First-principles data

[DFT (LDA)] cubic strontium titanate, -1% [001] uniaxial strain (remark: without LO-TO splitting): ω_max(Γ) = 582 cm^-1 [measured: unstrained SrTiO3 (cubic perovskite, Pm-3m): highest zone-centre phonon 546.1 cm⁻¹ (single crystal, 300 K, FTIR reflectivity)]
[PET-OMAD-S (machine-learned potential)] Sc₅InN₆ (space group #164) (remark: without LO-TO splitting): ω_max(Γ) = 642 cm^-1
[PET-OMat-S (machine-learned potential)] TaAlN₂ (space group #174) (remark: without LO-TO splitting): ω_max(Γ) = 682 cm^-1
[DFT (PBEsol)] TiSi₂O₆ (space group #5), -2.4% [010] uniaxial strain: theoretical band gap Eg = 4.4 eV